Within r2SCAN+rVV10, BaZn(CO<sub>3</sub>)F<sub>2</sub> in No. 176 (no spin) is found to have a volume of 12.2 Å^3/atom. As measured, BaZn(CO3)F2 (P63/m) has a volume of 12.56 Å³/atom (diffraction).
Ba<sub>6</sub>Nb<sub>2</sub>O<sub>11</sub> in No. 1 was studied in DFT (PBE), where its volume equals 18.7 Å^3/atom.
Within r2SCAN+U, BaMn<sub>2</sub>F<sub>6</sub> in No. 12 is found to have a volume of 17.2 Å^3/atom.
BaYCuSe3 in Cmcm was studied in DFT (r2SCAN), where its volume equals 25.9 Å^3/atom.
CsRbSe in No. 129 was studied in r2SCAN+rVV10, where its volume equals 45.3 Å^3/atom.
EuGd3Al4 in I4/mmm was studied in DFT (PBE), where its volume equals 24.6 Å^3/atom.
CeV<sub>2</sub>O<sub>7</sub> in No. 36 was studied in DFT (r2SCAN), where its volume equals 12.0 Å^3/atom.
Within r2SCAN+U, CoTiF<sub>6</sub> in No. 148 is found to have a volume of 13.1 Å^3/atom.